| formula | symmetry | case | measured | functional | computed E_g [eV] |
|---|---|---|---|---|---|
| tetragonal Ti4ZrN4 | I4/m, No. 87 | - | - | HSEsol | 0.00 |
| monoclinic GaAlBiSb | Cc, No. 9 | +4.5% [001]/[010] shear strain | - | HSE06 hybrid DFT | 0.28 |
| orthorhombic FeC4O4 | Ibam, No. 72 | - | - | DD-RSH-CAM+SOC | 5.16 |
| monoclinic NaBO2 | Cc, No. 9 | - | - | M11 | 10.88 |
| MgAs4O8 | P-1 | - | - | SCAN0 | 3.47 |
| orthorhombic Ag2CdSnSe2Te2 | Fmm2, No. 42 | - | - | HSE06 hybrid DFT | 0.38 |
| tetragonal TiFe3Al2 | P4/mmm, No. 123 | - | - | HSE06 hybrid DFT | 0.00 |
| BiSc3S2Te4 | R3m | - | - | DFT-LDA | 0.56 |
| monoclinic Ag2CdGeSe2Te2 | C2, No. 5 | - | - | evGW0@r2SCAN | 0.59 |
| trigonal Mg2SiO4 | P-3m1, No. 164 | +1% biaxial strain parallel to (0001) | unstrained Mg2SiO4 (Pnma): optical gap 8.4 eV (optical absorption and reflectivity) | rev-vdW-DF2 | 4.72 |
| hexagonal NaBeAs | P6_3/mmc, No. 194 | in the NaBeSb lattice | - | DFT (PBEsol) | 1.11 |
| Heusler ScCo2Sn | - | - | - | r2SCAN meta-GGA | 0.00 |